Task: estimate the G0W0@r²SCAN result for SbOCl in P2_1/m (start: r²SCAN).
Answer: smallest vertical quasi-particle gap at the G₀W₀ level with an r²SCAN reference 4.03 eV and r2SCAN-based G0W0 direct–fundamental gap difference 0.03 eV

Q: What does G0W0@r²SCAN give for NaSnAs in P6_3mc (start: r²SCAN)?
A: The smallest vertical quasi-particle gap at the G₀W₀ level with an r²SCAN reference is 1.25 eV and the r2SCAN-based G0W0 direct–fundamental gap difference is 0.28 eV.
As measured, it has a smallest direct gap of 0.76 eV (powder, diffuse reflectance).

Task: estimate the G0W0@r²SCAN result for Sr2GaNbO6 in I4/m (start: r²SCAN).
Answer: smallest vertical quasi-particle gap at the G₀W₀ level with an r²SCAN reference 5.48 eV and r2SCAN-based G0W0 direct–fundamental gap difference 0.02 eV
Experimentally, Sr2GaNbO6 (I4/m) has a band gap of 3.8 eV (powder, diffuse reflectance).

Q: What does G0W0@r²SCAN give for BeRh2O4 in Pnma?
A: The smallest vertical quasi-particle gap at the G₀W₀ level with an r²SCAN reference is 2.19 eV and the r2SCAN-based G0W0 direct–fundamental gap difference is 0.05 eV.

Q: What does G0W0@r²SCAN give for orthorhombic LaTaO4 (start: r²SCAN)?
A: The smallest vertical quasi-particle gap at the G₀W₀ level with an r²SCAN reference is 5.58 eV and the r2SCAN-based G0W0 direct–fundamental gap difference is 0.22 eV.

Q: What does G0W0@r²SCAN give for ScOBr in Pmmn?
A: The smallest vertical quasi-particle gap at the G₀W₀ level with an r²SCAN reference is 6.34 eV and the r2SCAN-based G0W0 direct–fundamental gap difference is 0.03 eV.

Task: estimate the G0W0@r²SCAN result for TlOCl in R-3m (start: r²SCAN).
Answer: smallest vertical quasi-particle gap at the G₀W₀ level with an r²SCAN reference 2.10 eV and r2SCAN-based G0W0 direct–fundamental gap difference 0.20 eV

Q: What does G0W0@r²SCAN give for double perovskite Ba2YSbO6 (start: r²SCAN)?
A: The smallest vertical quasi-particle gap at the G₀W₀ level with an r²SCAN reference is 6.33 eV and the r2SCAN-based G0W0 direct–fundamental gap difference is 0.00 eV.